Calculated properties

[PBE] Ba2TiSnO6 [Fm-3m]: E_f = -2.6 eV per atom
[SCAN] CoCu2Al3 [P4/mmm] (remark: doubtful: it includes the strain energy of another functional's geometry): E_f = -0.5 eV per atom
[PBE+U] NaMgNiF6 [P-31c]: E_f = -2.8 eV per atom
[MACE-MPA-0 (machine-learned potential)] BaSrTi2S6 [P-6m2]: E_f = -1.6 eV per atom
[LDA] MgGe2PbO5 [P3m1] (remark: doubtful: it includes the strain energy of another functional's geometry): E_f = -1.3 eV per atom
[LDA] VMoSSe3 [P3m1] (remark: doubtful: it includes the strain energy of another functional's geometry): E_f = -0.8 eV per atom
[r2SCAN+rVV10] InAuSb2 [P3m1]: E_f = 0.1 eV per atom
[WC] Zr2TaN3 [P-3m1]: E_f = -1.9 eV per atom
[PBEsol] TiWTaC3 [C2/c]: E_f = -0.6 eV per atom
[r2SCAN] InGaAlN3 [Cc] (remark: doubtful: it includes the strain energy of another functional's geometry): E_f = -0.8 eV per atom
[PBE] rutile GeO2 [P4_2/mnm]: E_f = -1.5 eV per atom; vs expt.: formation enthalpy -2.004 eV/atom (298.15 K)
[PBE+U] K3V2SbO6 [C2/m]: E_f = -2.0 eV per atom